According to DD-RSH-CAM, Ag2PRbS4 in No. 121 (same cell size and shape as Na2RbPS4) has a theoretical smallest direct gap of 3.713 eV. At the MGGAC level, Ag2PbSnS2Se2 in C2 shows a theoretical smallest direct gap of 1.339 eV. According to HSE, MgZnSe2 in R-3m (+2% biaxial strain in the (0001) plane) has a theoretical smallest direct gap of 1.459 eV. At the DSH level, BiCdFSr in No. 129 (uniaxially strained by +1% along [110]) shows a theoretical smallest direct gap of 1.070 eV. According to HSEsol, alpha-NaFeO2-type HfN2Sr in No. 166 has a theoretical smallest direct gap of 1.741 eV. According to GGA-PBEsol, Al2As3Ga in No. 119 ((110) in-plane biaxial strain of -2.4%) has a theoretical smallest direct gap of 1.158 eV. According to WC, BaFS2Sc in No. 123 has a theoretical smallest direct gap of 1.523 eV. According to HSE, stannite Cu2HgS4Sn (uniaxially strained by -2% along [110]) has a theoretical smallest direct gap of 0.789 eV. When unstrained Cu2HgS4Sn (I-42m) is measured, the band gap is 0.9 eV (powder, diffuse reflectance). At the GGA-PBEsol level, ZnO in P3m1 shows a theoretical smallest direct gap of 0.609 eV. In the lab, ZnO (hexagonal, P63mc) shows a band gap of 3.3 eV. According to LDA, CuKO in No. 139 has a theoretical smallest direct gap of 1.195 eV. According to DD-PBE0, AsCaMgPSr in No. 36 has a theoretical smallest direct gap of 2.097 eV. At the HSE06+D3 level, BI3 in No. 176 (under 4 GPa pressure) shows a theoretical smallest direct gap of 3.112 eV. At the mBJ level, chalcopyrite Sb2SnZn shows a theoretical smallest direct gap of 0.426 eV. As measured, Sb2SnZn (I-42d) has a band gap of 0.4 eV. At the DSH level, Cl3K2Tl in No. 71 (under biaxial strain of +1.5% in the (100) plane, other dimensions fixed) shows a theoretical smallest direct gap of 6.704 eV. According to GW (G0W0@HSE06), LaO3Y in No. 74 has a theoretical smallest direct gap of 5.603 eV. According to PBEsol0, CdO in No. 136 has a theoretical smallest direct gap of 1.688 eV. Measurements on CdO (Fm-3m) find a smallest direct gap of 2.29 eV (polycrystal, optical, degenerate n-type, annealed at 1000 C, Burstein shifted, photocurrent spectroscopy).